indium monosulfide, nanosheet; DFT-LDA; theoretical widest gap in the density of states around E$_{F}$: 1.799 eV; theoretical energy gap between occupied and unoccupied states: 1.799 eV
GaAlO$_{3}$, Hg replacing Ga in a sheet, 1 out of 7; AM05; theoretical widest gap in the density of states around E$_{F}$: 1.832 eV; theoretical energy gap between occupied and unoccupied states: 0.000 eV
ordered GaP$_{0.5}$As$_{0.5}$ (Cm), neutral As vacancy defect (site 1 of 2), 32-site supercell; DFT (PBE); theoretical widest gap in the density of states around E$_{F}$: 0.748 eV; theoretical energy gap between occupied and unoccupied states: 0.000 eV; vs experiment: undoped GaP0.5As0.5 (alloy, F-43m): band gap 2.05 eV
B$_{2}$AsSb (R3m); DFT-LDA; theoretical widest gap in the density of states around E$_{F}$: 0.642 eV; theoretical energy gap between occupied and unoccupied states: 0.642 eV
ordered Mg$_{2}$Ge$_{0.5}$Sn$_{0.5}$O$_{4}$ (P3m1), Li replacing Mg (site 2 of 2), 1 out of 8; DFT (PBE); theoretical widest gap in the density of states around E$_{F}$: 2.454 eV; theoretical energy gap between occupied and unoccupied states: 0.000 eV
Ba$_{2}$SrTi$_{3}$O$_{9}$ (Pmm2), neutral O vacancy defect (site 5 of 6), 30-site supercell; r2SCAN meta-GGA (remark: doubtful: the moment doesn't fit the electron count, so bands are partly filled on this k-mesh); theoretical widest gap in the density of states around E$_{F}$: 1.977 eV; theoretical energy gap between occupied and unoccupied states: 0.000 eV
RbAgO (I4/mmm), Co replacing Ag, 1 out of 12; DFT-LDA; theoretical widest gap in the density of states around E$_{F}$: 0.800 eV; theoretical energy gap between occupied and unoccupied states: 0.239 eV
GeSi$_{5}$ (P-1), neutral Ge vacancy defect, 24-site supercell; PBE+rVV10L (remark: doubtful: the cell, or its vacuum, may be too small for this result); theoretical widest gap in the density of states around E$_{F}$: 0.267 eV; theoretical energy gap between occupied and unoccupied states: 0.267 eV
W3MoSe8 (P-6m2), neutral Se vacancy (site 3 of 4), 36-atom cell; vdW-DF-cx; theoretical widest gap in the density of states around E$_{F}$: 0.696 eV; theoretical energy gap between occupied and unoccupied states: 0.696 eV
GeBi$_{2}$Te$_{4}$ (R-3m); DFT-LDA; theoretical widest gap in the density of states around E$_{F}$: 0.593 eV; theoretical energy gap between occupied and unoccupied states: 0.593 eV; vs experiment: band gap 0.23 eV
tetragonal WO3 (P4/ncc), N substituting for O (next to 1 W), 8.33% N; WC; theoretical widest gap in the density of states around E$_{F}$: 0.365 eV; theoretical energy gap between occupied and unoccupied states: 0.000 eV; vs experiment: undoped WO3 (P21/c): band gap 2.7 eV
GeSi2 (P3m1), Al substituting for Ge (site 2 of 2), 1 in 8; HSEsol; theoretical widest gap in the density of states around E$_{F}$: 0.788 eV; theoretical energy gap between occupied and unoccupied states: 0.000 eV
AlBAs$_{2}$ (P-4m2); RPBE; theoretical widest gap in the density of states around E$_{F}$: 0.477 eV; theoretical energy gap between occupied and unoccupied states: 0.477 eV
GeSiN$_{2}$O (Cm), Cl replacing O (next to 2 Si), 1 out of 6; vdW-DF2; theoretical widest gap in the density of states around E$_{F}$: 3.264 eV; theoretical energy gap between occupied and unoccupied states: 0.000 eV
ordered CuGa$_{0.5}$In$_{0.5}$O$_{2}$ (P-3m1), Cd replacing In, 1 out of 4; AM05; theoretical widest gap in the density of states around E$_{F}$: 0.630 eV; theoretical energy gap between occupied and unoccupied states: 0.000 eV
C (Fd-3m), O substituting for C, 1 in 32; GFN1-xTB (tight binding); theoretical widest gap in the density of states around E$_{F}$: 2.712 eV; theoretical energy gap between occupied and unoccupied states: 1.205 eV; vs experiment: undoped C (diamond, Fd-3m): band gap 5.5 eV (bulk)
ordered MgSn$_{0.5}$Ge$_{0.5}$O$_{3}$ (R3), neutral O vacancy defect (site 2 of 2), 40-site supercell; PBE+D3(BJ); theoretical widest gap in the density of states around E$_{F}$: 1.930 eV; theoretical energy gap between occupied and unoccupied states: 1.930 eV
sulvanite copper niobium sulfide; r2SCAN meta-GGA; theoretical widest gap in the density of states around E$_{F}$: 1.827 eV; theoretical energy gap between occupied and unoccupied states: 1.827 eV
ordered CdSe$_{0.75}$S$_{0.25}$ (P-43m); DFT-LDA; theoretical widest gap in the density of states around E$_{F}$: 0.465 eV; theoretical energy gap between occupied and unoccupied states: 0.465 eV
ordered HfGe$_{0.5}$Si$_{0.5}$O$_{4}$ (I-4m2); vdW-DF; theoretical widest gap in the density of states around E$_{F}$: 4.969 eV; theoretical energy gap between occupied and unoccupied states: 4.969 eV
Al$_{3}$BN$_{4}$ (Cmc2$_{1}$); r2SCAN meta-GGA; theoretical widest gap in the density of states around E$_{F}$: 4.389 eV; theoretical energy gap between occupied and unoccupied states: 4.389 eV
gold(I) bromide (P4$_{2}$/ncm), Pt replacing Au, 1 out of 16; r2SCAN meta-GGA; theoretical widest gap in the density of states around E$_{F}$: 1.314 eV; theoretical energy gap between occupied and unoccupied states: 0.000 eV
boron arsenide (I-4m2), neutral B on the As site, biaxially strained by -0.8% in the (001) plane, cell of 32 atoms; DFT (PBE); theoretical widest gap in the density of states around E$_{F}$: 1.051 eV; theoretical energy gap between occupied and unoccupied states: 0.000 eV; vs experiment: undoped BAs (zincblende, F-43m): band gap 1.82 eV
GaAl$_{2}$PAs$_{2}$ (Cm), neutral Cu at an interstitial site, 36-site supercell; DFT (PBEsol); theoretical widest gap in the density of states around E$_{F}$: 1.179 eV; theoretical energy gap between occupied and unoccupied states: 0.000 eV
aluminum tetraoxycarbide (Cmc2$_{1}$), N replacing O (site 3 of 3), 1 out of 16; DFT (PBEsol); theoretical widest gap in the density of states around E$_{F}$: 2.769 eV; theoretical energy gap between occupied and unoccupied states: 0.656 eV
ordered Cd$_{0.5}$Zn$_{0.5}$Te (P3m1), Li replacing Cd, biaxial ε$_{∥}$ = -0.5% on (0001), 25% Li; rSCAN; theoretical widest gap in the density of states around E$_{F}$: 1.336 eV; theoretical energy gap between occupied and unoccupied states: 0.000 eV
AuSbV$_{2}$O$_{7}$ (C2), Ti replacing vanadium, 16.7% Ti-doped; r2SCAN meta-GGA; theoretical widest gap in the density of states around E$_{F}$: 0.824 eV; theoretical energy gap between occupied and unoccupied states: 0.081 eV
silica (P6$_{3}$22); HSEsol; theoretical widest gap in the density of states around E$_{F}$: 7.218 eV; theoretical energy gap between occupied and unoccupied states: 7.218 eV; vs experiment: SiO2 (α-quartz, P3121): band gap 8.9 eV
Ga$_{2}$Se$_{2}$S (P1); r²SCAN0; theoretical widest gap in the density of states around E$_{F}$: 2.939 eV; theoretical energy gap between occupied and unoccupied states: 2.939 eV
In4TeSe2S (P3m1), Cl substituting for Se (site 2 of 2), 1 in 8; PBE+D3(BJ); theoretical widest gap in the density of states around E$_{F}$: 0.225 eV; theoretical energy gap between occupied and unoccupied states: 0.000 eV
Zn3In2S6 (P3m1), neutral In vacancy (6-fold site), 33-atom cell; PBE0 (remark: doubtful: the moment doesn't fit the electron count, so bands are partly filled on this k-mesh); theoretical widest gap in the density of states around E$_{F}$: 0.883 eV; theoretical energy gap between occupied and unoccupied states: 0.000 eV; total spin magnetic moment of the cell: 2 μ_B; maximum spin magnetic moment on a single atom: 0.372 μ_B; vs experiment: Zn3In2S6 (P3m1): optical gap 2.74 eV (extrapolated as for an indirect gap, at room temperature, by diffuse reflectance, on a powder)
ordered In$_{0.5}$Al$_{0.5}$Sb (P3m1), Sn replacing Al, -1.2% biaxial strain in the (0001) plane, 1/9 doping; mBJ; theoretical widest gap in the density of states around E$_{F}$: 0.332 eV; theoretical energy gap between occupied and unoccupied states: 0.000 eV